Simulation summary

DFT-PBEsol gives GaBP2 (R3m) (at 4.5 GPa) a volume of 15.0 Å³/atom.
PET-OMat-S (machine-learned potential) gives Cs2SnClI5 (I4mm, tetragonal) (under 2 GPa) a volume of 39.9 Å³/atom.
Stillinger-Weber (force field) predicts that CdHgS2 (P3m1) (-1% uniaxial strain along [0001]) has a volume of 24.9 Å³/atom.
DFT-PBEsol predicts that SbAlPAs (Pmm2) has a volume of 25.2 Å³/atom.
rigid-ion Morse (force field) predicts that theta-aluminum(III) oxide (+3% (001) biaxial strain) has a volume of 9.3 Å³/atom. Experimentally, unstrained Al2O3 (C2/m) has a volume of 9.37 Å³/atom (diffraction).
PET-OMAD-S (machine-learned potential) gives TiWO5 (Amm2, orthorhombic) (+1.2% (001) biaxial strain) a volume of 13.1 Å³/atom.
DFT-PBE predicts that Sr2ZrSnO6 (C2/m, monoclinic) (-0.75% (001) biaxial strain) has a volume of 13.9 Å³/atom.
PW91 predicts that MoN2 (P63/mmc) has a volume of 9.5 Å³/atom.
PET-MAD-S 1.6 (machine-learned potential) predicts that ordered Ga0.5In0.5As0.5Sb0.5 (R3m, rhombohedral) has a volume of 28.6 Å³/atom.
PET-MAD-S 1.6 (machine-learned potential) predicts that Ca2AsCl (P3m1, trigonal) has a volume of 29.9 Å³/atom.
DFT-PBE predicts that GeSc2Se2Te2 (I-4m2, tetragonal) (ε_[100] = +0.75%, uniaxial) has a volume of 26.8 Å³/atom.
DFT-PBE gives FeNi4 (C2/m, monoclinic) (ε_[100] = -0.8%, uniaxial) a volume of 11.0 Å³/atom.
DFT (LDA) predicts that ZrTi2N3 (P-3m1, trigonal) (under 7.5 GPa) has a volume of 9.7 Å³/atom.
DFT (LDA) gives ZrTe2 (zirconium(IV) telluride) (P-3m1, trigonal) a volume of 27.3 Å³/atom.
Stillinger-Weber (force field) predicts that ordered Cd0.75Zn0.25S (P3m1, trigonal) (-1.2% (0001) biaxial strain) has a volume of 23.0 Å³/atom.
DFT-PBEsol predicts that ZrTa2Mo3C6 (P2/m, monoclinic) (+0.8% (001) biaxial strain) has a volume of 10.9 Å³/atom.